{"compound": "rhombohedral AlB3N3P", "space_group": "R3m", "method": "GGA-PBEsol", "compression modulus [GPa]": 223}
{"compound": "tetragonal RuSi2V5", "space_group": "P-4m2", "method": "PET-OMAD-S (machine-learned potential)", "compression modulus [GPa]": 207}
{"compound": "Heusler Cu2InY", "method": "GGA-PBEsol", "compression modulus [GPa]": 97}
{"compound": "MoP", "space_group": "P-6m2", "method": "PET-OMAD-S (machine-learned potential)", "compression modulus [GPa]": 218, "measured": "bulk modulus 213 GPa (WC-type hexagonal, powder, 300 K, high-pressure synchrotron XRD)"}